DFT results

When orthorhombic KHSO4 in P2_12_12_1, no. 19 is calculated with DFT (r2SCAN), the atomic volume is 13.6 Å3/atom. When KHSO4 (Pbca) is measured, the volume is 13.96 Å³/atom (294 K, diffraction). When DyI3 in Cmcm is calculated with hybrid DFT (HSE06) (remark: 4f levels left out), the calculated band gap is 2.51 eV.